Tl2PbSe3 [C2/m] was studied in optB88-vdW (remark: doubtful: it includes the strain energy of another functional's geometry), where its formation enthalpy equals -0.41 eV atom⁻¹.
LaPd6As [P4/mmm] was studied in SCAN (remark: doubtful: it includes the strain energy of another functional's geometry), where its formation enthalpy equals -0.49 eV atom⁻¹.
Pb2MnMoO6 [I4/m] was studied in PBEsol, where its formation enthalpy equals -1.62 eV atom⁻¹.
Within r2SCAN, RbIBr6 [R-3m] is found to have a formation enthalpy of -0.67 eV atom⁻¹.
Ca4Sn3O10 [I4/mmm] was studied in HSE06, where its formation enthalpy equals -2.29 eV atom⁻¹.
Within rev-vdW-DF2, TiMoNi2Al4 [Pmm2] is found to have a formation enthalpy of -0.35 eV atom⁻¹.
Within r2SCAN, LiRhNiGa [F-43m] is found to have a formation enthalpy of -0.47 eV atom⁻¹.
Within PET-OMAD-S (machine-learned potential), Nb4IrRhAl6 [P-3m1] is found to have a formation enthalpy of -0.60 eV atom⁻¹.
Within r2SCAN, Bi3SbS3 [P21/m] is found to have a formation enthalpy of -0.22 eV atom⁻¹.
Within r2SCAN, Li2CdGeSe2Te2 [Aem2] is found to have a formation enthalpy of -0.64 eV atom⁻¹.
Within mBEEF, La2Cu4GeSb3 [P-4m2] is found to have a formation enthalpy of -0.64 eV atom⁻¹.
RbCd4P2As [R-3m] was studied in PBEsol, where its formation enthalpy equals -0.20 eV atom⁻¹.
Within r2SCAN, Fe3Al2Ga [P-3m1] (remark: doubtful) is found to have a formation enthalpy of -0.06 eV atom⁻¹.
Within PBEsol, Sr5Se2S2Te [Immm] is found to have a formation enthalpy of -2.01 eV atom⁻¹.
ordered InTe0.5Se0.5 [P63mc] was studied in PET-MAD-S 1.6+D3(BJ) (machine-learned potential), where its formation enthalpy equals -0.55 eV atom⁻¹.
Within PBEsol, samarium oxide chloride [R-3m] is found to have a formation enthalpy of -2.84 eV atom⁻¹. When SmOCl (P4/nmm) is measured, the formation enthalpy is -994.9 kJ/mol (powder, average of published experimental values).
Within r2SCAN, Nb4Ru5Ag [C2/m] is found to have a formation enthalpy of -0.15 eV atom⁻¹.
BaSrScFeO6 [F-43m] was studied in AM05 (remark: not the ground state; doubtful: it includes the strain energy of another functional's geometry), where its formation enthalpy equals -2.71 eV atom⁻¹.
Within r²SCAN+SOC, Ca5Pb4Al [P4/mmm] is found to have a formation enthalpy of -0.59 eV atom⁻¹.
Within r²SCAN+rVV10, Sc4GaC2Pb [P-6m2] is found to have a formation enthalpy of -0.75 eV atom⁻¹.
Mg3GaSn4 [Pmmm] was studied in PBEsol, where its formation enthalpy equals -0.12 eV atom⁻¹.
Within SG4, Ag2HgGeSe3Te [Cm] is found to have a formation enthalpy of -0.12 eV atom⁻¹.
ordered CdS0.75Te0.25 [C2/m] was studied in r2SCAN, where its formation enthalpy equals -0.60 eV atom⁻¹.
Within LDA, BaPb2P2O8 [R3m] (remark: doubtful: it includes the strain energy of another functional's geometry) is found to have a formation enthalpy of -2.53 eV atom⁻¹.